Simulation summary

We ran HSE06 on Nb3Pd (space group Cmmm) and found that its volume is 16.9 Å³/atom. We ran HSE06 on pyrochlore Lu2V2O7 (space group Fd-3m) (at 3 GPa) and found that its volume is 10.9 Å³/atom. We ran vdW-DF2 on black phosphorus (space group Cmce) and found that its volume is 22.7 Å³/atom. Measurements on it find a volume of 19.03 Å³/atom (293 K, diffraction). When Mg6La4CuAg (space group Fmm2) is calculated with PBEsol, the volume is 25.4 Å³/atom.